Simulation summary

compound & space group & case & functional & remark & result & experiment \\
\hline
ordered WS$_{1.2}$Se$_{0.8}$ & No. 8 & - & PET-OMat-S+D3(BJ) (machine-learned potential) & - & formation energy -0.79 eV per atom & - \\
ordered Cd$_{0.5}$Zn$_{0.5}$Te & No. 156 & - & HSE06 & - & calculated band gap 1.68 eV & - \\
CdZn$_2$Te$_3$ & No. 156 & - & Stillinger-Weber (force field) & - & elastic constant C44 16.99 GPa; Poisson's ratio (Hill average) 0.318; longitudinal speed of sound in a polycrystal 3.665 km/s; transverse speed of sound in a polycrystal 1.892 km/s; elastic Debye temperature 202.7 K & - \\
CrPS4 & - & sheet & r2SCAN+rVV10 & - & largest spin moment on one atom 2.946 μB & - \\
Na$_3$SbO$_3$ & No. 217 & - & r2SCAN & doubtful: it includes the strain energy of another functional's geometry & formation energy -1.75 eV per atom & - \\
GST124 & - & two-dimensional crystal, +2% uniaxial strain along the shortest lattice vector & PBE & - & electron affinity 4.28 eV & - \\
lonsdaleite (C) & P63/mmc & - & PET-MAD-S 1.6 (machine-learned potential) & - & volume 5.7 Å³ per atom & volume 5.56 Å³/atom (diffraction) \\
TaMo3S5Se3 & Pm & +1.5% uniaxial strain along [001] & PBE+D3(BJ) & - & density of states within about 0.4 eV of the Fermi level 0.235 states/eV per atom; energy relative to the unstrained cell 0.554 meV/atom; uniaxial stress, positive in tension 0.877 GPa & - \\
ordered TiGe$_{0.25}$Si$_{1.75}$ & No. 5 & under uniaxial strain of -3.6% in the [010] direction & PBEsol & - & density of states within about 0.4 eV of the Fermi level 0.352 states/eV per atom; energy relative to the unstrained cell 20.69 meV/atom; uniaxial stress, positive in tension -13.58 GPa & - \\
cupric oxide & No. 186 & - & PBE & - & density of states within about 0.2 eV of the Fermi level 1.120 states/eV per atom; mean Fermi velocity 2.277 10⁵ m/s & - \\
Mn$_6$AuZnN$_2$ & No. 123 & - & SCAN & doubtful: it includes the strain energy of another functional's geometry & formation energy -0.24 eV per atom & - \\
NiCuAl & No. 156 & - & PBEsol & without LO-TO splitting & highest zone-center phonon frequency 346 cm⁻¹ & - \\
RuFe$_2$Pt & No. 123 & - & PET-OMat-S (machine-learned potential) & - & volume 13.2 Å³ per atom & - \\
Ti$_2$HfMoC$_4$ & No. 10 & - & PET-OMat-S (machine-learned potential) & - & bulk modulus 265 GPa & - \\
Ca3GeS & Imma & -3% uniaxial strain along [010] & PET-OMat-S+D3(BJ) (machine-learned potential) & - & energy relative to the unstrained cell 3.843 meV/atom; uniaxial stress, positive in tension -1.339 GPa & - \\
ordered Sn$_{0.25}$Ge$_{0.5}$Si$_{0.25}$O$_2$ & No. 47 & biaxial ε$_∥$ = +1.5%, (001) plane & PBE & without LO-TO splitting & highest zone-center phonon frequency 820 cm⁻¹ & - \\
ScTaPb2Ge2 & C2 & - & PBEsol & - & density of states within about 0.2 eV of the Fermi level 0.460 states/eV per atom & - \\
KLiSe & No. 129 & under uniaxial strain of -0.8% in the [100] direction & PBE & - & volume 24.9 Å³ per atom & unstrained KLiSe (P4/nmm): volume 24.62 Å³/atom (diffraction) \\
GdFe6Tl6 & Immm & - & PBE+U & - & net magnetic moment 0.53 μB per atom & - \\
LaZn$_2$ & No. 74 & - & SevenNet-l3i5 (machine-learned potential) & - & volume 22.8 Å³ per atom & volume 23.00 Å³/atom (diffraction) \\
ordered Si$_{0.5}$Ge$_{0.5}$ & No. 8 & biaxial ε$_∥$ = +2.4%, (001) plane & PBEsol & - & longest distance from Ge to its first shell of neighbours 2.494 Å; strain normal to the (001) plane -1.476 % & - \\
1T'-tantalum ditelluride & No. 12 & - & r2SCAN+rVV10 & - & calculated band gap 0.00 eV & band gap 0 eV (metallic, no gap) \\
ordered Si$_{0.5}$Ge$_{0.5}$O$_2$ & No. 4 & biaxial ε$_∥$ = -1.5%, (001) plane & PBE & doubtful & hole mass (harmonic mean over directions) 3.689 m_e & - \\
ordered K$_{0.5}$Li$_{0.5}$NbO$_3$ & No. 5 & biaxial ε$_∥$ = +0.8%, (001) plane & PBEsol & doubtful & mean electron effective mass 4.32 electron masses & - \\